Simulation summary

According to rVV10, WNb2S2Se4 (space group P3m1) has an elastic stiffness constant C33 of 52.84 GPa, an elastic stiffness constant C44 of 15.00 GPa and a Poisson's ratio (Voigt–Reuss–Hill average) of 0.241.
According to TM, NbVIr2 (space group No. 123) has a formation energy of -0.53 eV/atom.
According to hybrid DFT (HSE06), B19′ TiPd has a calculated E_gap of 0.00 eV.
According to PET-MAD-S 1.6 (machine-learned potential), rhombohedral barium bismuth oxide (remark: doubtful: the cell's symmetry or starting geometry may have kept it from a lower structure) has a lowest ω_opt(Γ) (< 0 if imaginary) of 39.04 cm-1.
According to MACE-MPA-0+D3(BJ) (machine-learned potential), Zr2TiS3H3I3 (space group No. 8) (on the lattice of Zr2TiS3H3Br3) has a lowest ω_opt(Γ) (< 0 if imaginary) of 105.0 cm-1.
According to DFT (PBEsol), RuPt (space group No. 123) (on the lattice of FePt) has a density of electronic states g(E) within roughly 0.2 eV on either side of the Fermi level of 1.234 states/eV per atom and a mean carrier speed at the Fermi energy of 5.307 10⁵ m/s.
At the DFT (PBEsol) level, rock-salt NaBr (space group Fm-3m) shows an average volume per atom of 26.1 Å^3/atom. Experiment gives it a volume of 26.65 Å³/atom (305 K, diffraction).
At the TM level, BaSrAuBi (space group No. 216) shows a hole effective mass mh* harmonically averaged over directions of 0.181 mₑ.
According to TPSS, PdCu4Sn (space group F-43m) (remark: doubtful: it includes the strain energy of another functional's geometry) has a formation energy of -0.10 eV/atom.
At the TASK level, ordered In0.2Ga0.4Al0.4As (space group No. 160) shows a calculated direct gap Eg,dir of 1.438 eV.
At the DFT (PBEsol) level, Na4OBrI (space group No. 107) (remark: without LO-TO splitting) shows a maximum zone-center phonon frequency (no LO-TO splitting) of 367 cm-1.
According to DFT (PBEsol), hexagonal diamond elemental silicon (space group No. 194) (+1.5% shear strain between [1-100] and [0001]) has a strain energy of 0.658 meV/atom and a tangential stress of 0.705 GPa.
According to DFT (PBEsol), InGa2PAs2 (space group Cm) has a lowest ω_opt(Γ) (< 0 if imaginary) of 60.23 cm-1, a κl,avg (300 K) of 18.58 W/m·K and a Tr(κL)/3 at 300 K with zero isotopic mass variance of 18.72 W/m·K.
At the hybrid DFT (HSE06) level, Ta3Mo2 (space group I4/mmm) (remark: doubtful: it includes the strain energy of another functional's geometry) shows a formation energy of -0.19 eV/atom.
At the DFT (r2SCAN) level, ordered Cd0.375Zn0.625S0.75Se0.25 (space group No. 156) shows a unit-cell edge length a of 3.966 Å, a c of 26.34 Å, a D_calc of 4.696 g/cm^3 and a mean NN distance of 2.406 Å.
According to DFT (PBEsol), ScZrGa (space group No. 107) has an average volume per atom of 19.9 Å^3/atom.
At the SCAN+rVV10 level, ScPd2Zn2 (space group No. 164) (remark: doubtful: the cell isn't fully relaxed) shows a density of electronic states g(E) within roughly 0.2 eV on either side of the Fermi level of 0.468 states/eV per atom.
At the PET-MAD-S 1.6 (machine-learned potential) level, Hf2CTe (space group No. 166) shows a formation energy of -0.93 eV/atom.
According to DFT-LDA, RbZnI3 (space group No. 36) (remark: doubtful: it relaxed to a cell whose proportions differ from the given one's by over 8%) has a calculated E_gap of 2.85 eV.
According to HISS, VSTe (space group No. 166) has a largest on-site spin moment of 1.759 Bohr magnetons.
At the DFT (r2SCAN) level, Ti2CSi MAX phase (+1.5% biaxial strain in the (0001) plane) shows a unit-cell edge length a of 3.093 Å, a c of 12.68 Å, a D_calc of 4.295 g/cm^3, a mean NN distance of 2.270 Å, a minimum first-shell coordination distance d_min of Si of 2.686 Å and a longest Si bond length in the first coordination shell of 2.686 Å. Experimentally, unstrained Ti2CSi (P63/mmc) has a = 3.047, c = 12.804 Å (powder XRD).
At the hybrid DFT (HSE06) level, monoclinic HfO2 (space group P21/c) (+3.38% shear strain between [001] and [010]) shows a calculated direct gap Eg,dir of 5.710 eV. In the lab, unstrained HfO2 (monoclinic, P21/c) shows a smallest direct gap of 5.61 eV (powder, 300 K, diffuse reflectance).
According to hybrid DFT (HSE06), Ba2Bi3 (space group Immm) has an average volume per atom of 38.9 Å^3/atom. When Ba2Bi3 (Immm) is measured, the volume is 38.43 Å³/atom (293 K, diffraction).
At the DFT-LDA level, MgYPdAg (space group No. 216) (remark: doubtful: it includes the strain energy of another functional's geometry) shows a formation energy of -0.53 eV/atom.